Calculated properties

With WC, we obtain for KFeSSe [Cc] (remark: not the ground state; doubtful: it includes the strain energy of another functional's geometry) an enthalpy of formation of -0.69 eV atom⁻¹.

With DFT (PBE), we obtain for TlSe-type InGaSe2 [I4/mcm] (-4.5% biaxial strain in the (100) plane) a total energy per atom referenced to zero strain of 23.35 meV/atom and an average of the two in-plane principal stresses (tension taken as positive) of -3.205 GPa.

Calculations on Ag6Al5GaO12 [P-31m] with RPBE (remark: doubtful: it includes the strain energy of another functional's geometry) yield an enthalpy of formation of -1.63 eV atom⁻¹.

Calculations on CsGeClI2 [P4/mmm] with revPBE yield a computed smallest valence-to-conduction band gap at the same k-point of 0.288 eV.

With DFT-LDA, we obtain for B13N2 [R-3m] (at 4 GPa) a DOS within ~0.4 eV of E_F of 0.177 states/eV per atom.

With DFT (PBE), we obtain for LaTaO4 [P2/c] (remark: doubtful) a hole effective mass (harmonic mean over directions) of 1.892 m0.

Calculations on W2SnMoSe4Te4 [Cm] (-1% biaxial strain in the (100) plane) with DFT (PBE) yield a DOS within ~0.4 eV of E_F of 0.237 states/eV per atom.

With DFT (PBE), we obtain for a two-dimensional structure of Sn3Ge5S3Se5 an average electron effective mass of 0.33 m0.

Calculations on Zn2SSe [P-4m2] (+1% biaxial strain in the (001) plane) with DFT-LDA yield a computed E_g of 1.59 eV.

Calculations on ordered Hf0.5Zr0.5O2 [P21/c] (sheared by +3.38% between the [001] and [010] axes) with DFT-LDA (remark: doubtful) yield an average electron effective mass of 0.73 m0.

With r2SCAN meta-GGA, we obtain for Nb2VN3 [P-6m2] (at a pressure of 16 GPa) a DOS within ~0.2 eV of E_F of 0.116 states/eV per atom.

With r2SCAN meta-GGA, we obtain for In5GaAs6 [P-4m2] (at the lattice parameters of In5GaSb6) an average nearest-neighbour interatomic distance of 2.803 Å and a mean As-site bond distance (CN = 4) of 2.812 Å.

Experimentally, BaSb2 (P21/m) has a volume of 34.73 Å³/atom (293 K, diffraction). With DFT (PBEsol), we obtain for BaSb2 [C2/m] a volume of 35.3 Å³ per atom.

Experiment gives unstrained CdTe (F-43m) a volume of 34.01 Å³/atom (diffraction). With DFT (PBEsol), we obtain for cubic CdTe (uniaxially strained by +1% along [111]) a volume of 34.4 Å³ per atom.

Calculations on KCrS2 [R-3m] (spins alternating (10-10) planes) with WC yield a total magnetic moment per atom of 0.00 μ_B/atom.

With r²SCAN+SOC, we obtain for Th2Si [I4/mcm] a computed E_g of 0.00 eV.

Calculations on ordered MgSe0.75Te0.25 [Cm] ((001)-plane biaxial strain: +3%) with PET-MAD-S 1.6 (machine-learned potential) yield a volume of 28.9 Å³ per atom.

Calculations on β-Sn with DFT (PBE) yield an ab-plane ρ × λ of 7.841 10⁻¹⁶ Ω m² and a ρλ product along [001] of 9.253 10⁻¹⁶ Ω m².

Calculations on Zr2GeSiS2 [P-4m2] (-0.8% biaxial strain in the (001) plane) with BLYP yield a volume of 18.3 Å³ per atom.

With DFT-LDA, we obtain for L10 PtZn ((001)-plane biaxial strain: -1%) a DOS within ~0.2 eV of E_F of 0.216 states/eV per atom, an average band velocity magnitude at E_F of 11.61 10⁵ m/s and a total energy per atom referenced to zero strain of 1.636 meV/atom.

Calculations on Ti2WNiSi4 [Pm] with MACE-MPA-0 (machine-learned potential) yield a shear modulus (VRH average) of 62.56 GPa and a Hill-averaged Young's modulus of 168.2 GPa.

With r2SCAN meta-GGA, we obtain for Ba2TiSnO6 [P4/mmm] ((001)-plane biaxial strain: +1.6%) a relative change in the (001) interplanar spacing of -1.041 %.

Calculations on a two-dimensional structure of SnSSe with DFT (PBEsol) yield a computed smallest valence-to-conduction band gap at the same k-point of 1.054 eV.

Calculations on AlB2N3 [P63mc] with DFT-LDA (remark: without LO-TO splitting) yield a highest phonon wavenumber at q = 0 (without LO–TO splitting) of 1255 cm-1.

With DFT (PBEsol), we obtain for VWO5 [I4mm] a volume of 16.5 Å³ per atom.

With CHGNet 0.3.0 (machine-learned potential), we obtain for Ni4In7Sb [R3m] a volume of 20.0 Å³ per atom.

Calculations on ordered Sc0.25Al0.75N [Pm-3m] (uniaxially strained by +2% along [110]) with PET-MAD-S 1.6 (machine-learned potential) yield a volume of 9.3 Å³ per atom.

With DFT (PBEsol), we obtain for Hf2ZrTi2N5 [I4/mmm] a unit cell dimension a of 3.121 Å, a unit-cell parameter c of 22.06 Å, a ρ of 9.487 g/cc, an average nearest-neighbour interatomic distance of 2.171 Å, a shortest bond length from N to its first coordination sphere of 2.134 Å and a maximum first-shell bond length around nitrogen of 2.303 Å.

With DFT (PBE), we obtain for HfTi3Si4 [Pmmm] (-1% biaxial strain in the (001) plane) a DOS within ~0.2 eV of E_F of 0.569 states/eV per atom, a total energy per atom referenced to zero strain of 1.827 meV/atom and an average of the two in-plane principal stresses (tension taken as positive) of -1.807 GPa.

When Ta (Im-3m) is measured, the shear modulus is 69.2 GPa (bcc), the Young's modulus is 190 GPa (wire, 0.08 mm diameter), the C11 is 261 GPa (cubic, single crystal, 298 K, adiabatic) and the C12 is 160.9 GPa (single crystal, 298 K, ultrasonic pulse superposition). Calculations on body-centered cubic Ta with r2SCAN meta-GGA yield a DOS within ~0.2 eV of E_F of 1.266 states/eV per atom, an average band velocity magnitude at E_F of 6.126 10⁵ m/s, a shear modulus (VRH average) of 66.60 GPa, a Hill-averaged Young's modulus of 179.9 GPa, a stiffness matrix element C11 of 272.0 GPa and a stiffness matrix element C12 of 165.1 GPa.

With PBE+D3(BJ), we obtain for Zr2N2ClBr [Pmm2] a ρ of 4.404 g/cc, an average nearest-neighbour interatomic distance of 2.321 Å, a unit cell dimension a of 3.565 Å, a unit-cell edge length b of 4.117 Å, a unit-cell parameter c of 8.371 Å and a mean Zr-site bond distance (CN = 4) of 2.143 Å.

Calculations on Ca4SnPbO8 [P2/m] with r2SCAN meta-GGA yield an average electron effective mass of 0.45 m0.